Compound & Space group & Functional & Atomic volume [Å^3/atom] & measured \\
\hline
β-GaO2H & - & optB86b-vdW & 8.1 & GaO2H (Pnma): volume = 8.19 Å³/atom (diffraction) \\
Yb4Sb2S & I-42d & r²SCAN & 26.8 & - \\
ScAgS2 & P-3m1 & r²SCAN+rVV10 & 19.1 & - \\
ordered Na0.5Li1.5Bi & P6_3/mmc & r²SCAN & 23.3 & - \\
PtRhRe & I4mm & r²SCAN & 14.5 & - \\
RuTc2Ta2Zr & Cmmm & r²SCAN & 16.4 & - \\
SrLa3Cd2 & P4/mmm & r²SCAN & 33.5 & - \\
AuCuNa4Sb2 & Pnnm & r²SCAN+rVV10 & 24.4 & - \\